ferroelectric orthorhombic hafnia, Ti_Hf center, 1 of 8 replaced; PBEsol; a-axis lattice constant: 5.209 Å; b lattice parameter: 4.979 Å; c-axis lattice parameter: 5.015 Å; avg. dopant–NN distance (7 neighbors): 2.076 Å; relative change in volume per atom: -1.655 %
bcc potassium metal(1 1 0), slab thickness = 3.7 Å; LDA (remark: doubtful: it includes the strain energy of another functional's geometry); γ_surf: 0.13 J/m^2 [experiment: K (Im-3m): mean surface energy = 0.12 J/m²]
titanium, (11-20) slab, around 7 Å in thickness; PBEsol; electron work function: 3.25 eV
monoclinic Ga₂RbCsS₄(1 0 0) (C2), slab thickness = 17.7 Å; HSE06@PBE; E_vac − E_CBM: 2.20 eV
monoclinic Al₅Co₂(0 0 1) (C2/m), slab thickness = 11.9 Å; LDA; mean NN distance: 2.398 Å; film thickness measured between the outermost atomic centers: 10.94 Å; shortest nearest-neighbor distance: 2.379 Å
trigonal InScYN₃ (P3m1), neutral V_Y center, supercell size: 24 atoms; LDA (remark: doubtful); total magnetization of the cell: 0.160 μB; largest single-site spin moment (m_max): 0.058 μB
B3 aluminium phosphide(1 1 0), slab thickness = 17.5 Å; PBEsol; ionization potential: 5.70 eV
rhombohedral InLiAsCl(11-20) (R3m), slab thickness = 8.4 Å; PBE+D4; ionization potential: 5.18 eV
trigonal ZnMgSSe (P3m1); PBE; formation energy from the elements: -1.00 eV per atom
ZrB12 (Fm-3m), (001) surface, 7.4 Å film; PBEsol; electron work function: 5.39 eV
SnS2 (Fd-3m), (001) surface, 10.6 Å film; HSE06@PBE; E_vac − E_CBM: 4.91 eV [experiment: SnS2 (2H polytype, hexagonal layered, P-3m1): electron affinity = 4.16 eV (single crystal, (001) face, 300 K, IPES and XPS secondary electron cut-off)]
Ga₂AlIn₃Se₃Te₃, atomically thin sheet; revPBE+D3 (remark: doubtful: it includes the strain energy of another functional's geometry); ΔE_mix vs. isostructural 2D InGaSeTe and 2D InAlSeTe: -3.654 meV per atom